DFT results

According to r²SCAN+rVV10, AgBa2SbO6 (space group I4/m) has a volume per atom of 14.4 Å^3/atom.
According to PBE, VRuAs (space group Pnma) has a volume per atom of 14.6 Å^3/atom.
At the PBE level, Nb (space group Im-3m) shows a volume per atom of 18.1 Å^3/atom. Experiment gives it a volume of 17.98 Å³/atom (diffraction).
According to BEEF-vdW, NaSrSb (space group P-62m) has a volume per atom of 32.9 Å^3/atom.